Crystal	Space group	System	Functional	Remark	Result	observed
Ge3 N8 Si3	R3̄m, no. 166	neutral Si-on-Ge antisite defect (SiGe) (4-fold site), 28-atom cell, chemical potentials of the pure elements	DFT-PBE	-	formation energy -1.7 eV	-
Ge1 S2 Se2 Sn1	Pm, no. 6	sheet, 2-layer	r2SCAN+rVV10	doubtful	EA 5.5 eV	-
Ga1 In1 S1 Se1	R3m, no. 160	sheet, 3-layer	HSE06@PBE	doubtful	EA 5.0 eV	-
Bi1 I6 Sb1	-	sheet	DFT-r2SCAN	-	E_vac − E_VBM 6.5 eV	-
(101̄0) wurtzite boron phosphide surface	-	film 11.0 angstroms in thickness	DFT-HSE06	-	calculated lowest direct band-gap energy E_dir 2.309 eV	BP (F-43m): smallest direct gap = 4.25 eV (film, photo- and electroreflectance)
thortveitite-type Mg2As2O7	C2/m	(110) surface, 15.3 Å film	DFT-r2SCAN	-	nearest-neighbor distance averaged over all atoms 1.749 Å; slab thickness d between the centres of the outermost atoms 14.59 Å; min. internuclear distance 1.674 Å	-
merenskyite (palladium ditelluride)	-	(112̄0) facet, film 10.1 angstroms in thickness	DFT-PBE	-	electronic DOS in a window of about ±0.2 eV centered on the Fermi energy 0.452 states/eV per atom	-
(1 1 0) rutile hafnium oxide surface	-	film 10.4 angstroms in thickness	r2SCAN+rVV10	-	EA 4.0 eV	HfO2 (phase not stated): electron affinity = 2.5 eV
Hf1 N3 Ti1 Zr1	P3m1, no. 156	neutral C interstitial (Cᵢ), 24-atom cell, chemical potentials of the pure elements	DFT (LDA)	doubtful: it includes the strain energy of another functional's geometry	formation energy 4.0 eV	-
molybdenum (Mo)	Im3̄m, no. 229	-	r2SCAN+rVV10	-	electronic DOS in a window of about ±0.4 eV centered on the Fermi energy 0.632 states/eV per atom	-
(1 1 0) zinc-blende gallium arsenide surface	F4̄3m, no. 216	film 4.0 angstroms in thickness	DFT-PBEsol	-	EA 3.7 eV	electron affinity = 4.07 eV (single crystal, (110) face, photoelectric threshold minus gap)
body-centered cubic strontium	-	-	DFT-r2SCAN	-	electronic DOS in a window of about ±0.4 eV centered on the Fermi energy 1.362 states/eV per atom; elastic modulus C11 10.09 GPa; elastic modulus C12 10.46 GPa; elastic modulus C44 9.94 GPa	-